Computed values

monoclinic Ni3TeO6 (nickel orthotellurate) in Cc
functional: r2SCAN+U
maximum on-site magnetic moment: 1.70 μB
saturation magnetisation μ_0M_s: 0.21 T
energy gain of the FM state over the most stable alternative spin configuration: -19.7 meV per magnetic atom
measured: Ni3TeO6 (R3): ordered moment 1.93 μB (for Ni, taken as equal on the three Ni sites, at 1.5 K, by neutron diffraction, on a powder)

orthorhombic Cm3BO6 in Cmc21
functional: r2SCAN+rVV10
maximum on-site magnetic moment: 6.29 μB
saturation magnetisation μ_0M_s: 0.00 T
energy gain of the FM state over the most stable alternative spin configuration: -27 meV per magnetic atom

orthorhombic LaGdFe2O6 in Pmc21
functional: r2SCAN+U
remark: the magnetic order is undecided
maximum on-site magnetic moment: 6.87 μB
saturation magnetisation μ_0M_s: 0.00 T
energy gain of the FM state over the most stable alternative spin configuration: -151.7 meV per magnetic atom

tetragonal NiPd in P4/nmm
functional: DFT-r2SCAN
maximum on-site magnetic moment: 0.91 μB
saturation magnetisation μ_0M_s: 0.47 T
absolute spin polarisation at the Fermi level: 53 %
energy gain of the FM state over the most stable alternative spin configuration: 9 meV per magnetic atom

NiMo2O6 in Pnnm
functional: r2SCAN+U
maximum on-site magnetic moment: 1.67 μB
saturation magnetisation μ_0M_s: 0.00 T
energy gain of the FM state over the most stable alternative spin configuration: -28 meV per magnetic atom

orthorhombic PbVTe3 in Cmcm
functional: DFT-PBE
maximum on-site magnetic moment: 1.16 μB
saturation magnetisation μ_0M_s: 0.00 T
absolute spin polarisation at the Fermi level: 0.0 %
energy gain of the FM state over the most stable alternative spin configuration: -14 meV per magnetic atom

ScCrF5 in P-1
functional: r2SCAN+U+rVV10
remark: the magnetic order is undecided
maximum on-site magnetic moment: 3.03 μB
saturation magnetisation μ_0M_s: 0.00 T
energy gain of the FM state over the most stable alternative spin configuration: 0.0 meV per magnetic atom

LaCmO3 in P3m1
functional: DFT-r2SCAN
maximum on-site magnetic moment: 6.32 μB
saturation magnetisation μ_0M_s: 0.00 T
energy gain of the FM state over the most stable alternative spin configuration: -12 meV per magnetic atom